First-principles data

Formula	Space group	System	expt.	Theory	Remark	Result
rubidium titanium fluoride (Rb2TiF5)	No. 123	-	-	r2SCAN meta-GGA	-	formation enthalpy -3.39 eV per atom
magnesium yttrium manganese sulfide (Mg2Y2MnS6)	No. 12	-	-	DFT (PBEsol)	-	cell volume per atom 20.5 A^3/atom
ZrPtGe	Pnma	-	-	DFT (PBEsol)	-	density of states N(E) averaged over approximately EF ± 0.4 eV 0.288 states/eV per atom
Al5As3Se3	No. 25	pressure: 0.5 GPa	-	HSE06 hybrid DFT	-	theoretical minimum direct energy gap 2.089 eV; harmonic mean of the directional hole effective masses 0.941 m_e
Co3Mn2Pd2Ni	P-4m2	-	-	DFT (PBEsol)	-	formation enthalpy 0.10 eV per atom
B2PSb	Pmc21	-	-	PET-MAD-S 1.6 (machine-learned potential)	-	cell volume per atom 14.6 A^3/atom
Ta-Cr-Ni compound Ta5Cr4Ni	No. 123	-	-	PET-OMat-S (machine-learned potential)	-	formation enthalpy -0.06 eV per atom
La-Ta-Sn compound LaTa2Sn2	No. 139	-	-	r2SCAN meta-GGA	-	D_calc 10.19 g/cm³; mean distance to the closest neighbouring atom 2.939 Å; a 4.251 Å; lattice parameter c 13.31 Å; average distance from the Sn site to its 5 nearest neighbors 2.849 Å
C34H16	No. 14	-0.75% (001) biaxial strain	-	RS-DDH	-	theoretical minimum direct energy gap 2.742 eV
Hf-Mo-Co-Al compound Hf2MoCo6Al3	No. 123	-	-	PBEsol+DMFT	-	maximum PM-phase persistent d-shell moment 0.668 μ_B; highest instantaneous on-site magnetic moment of the d electrons 1.804 μ_B; QP mass enhancement 1.728
Li5PTe	P4/mmm	-	-	DFT (PBEsol)	-	average electron effective mass 0.43 m_e
yttrium lutetium titanium oxide (YLuTi2O7)	No. 5	-	-	LMBJ	doubtful	average electron effective mass 4.20 m_e
Al4GaBSb6	No. 156	-	-	DFT (PBEsol)	-	formation enthalpy 0.06 eV per atom
double perovskite BYNO	-	-	highest zone-centre phonon = 806 cm⁻¹ (powder, Raman)	DFT (PBEsol)	without LO-TO splitting	highest phonon wavenumber at q = 0 (without LO–TO splitting) 805 cm^-1
tantalum niobium vanadium nitride (TaNb2VN4)	No. 25	+1% (001) biaxial strain	-	PET-OMAD-S+D3(BJ) (machine-learned potential)	-	cell volume per atom 10.0 A^3/atom
C6H8B2O4	No. 2	-	-	HSE06+D3	-	theoretical minimum direct energy gap 4.456 eV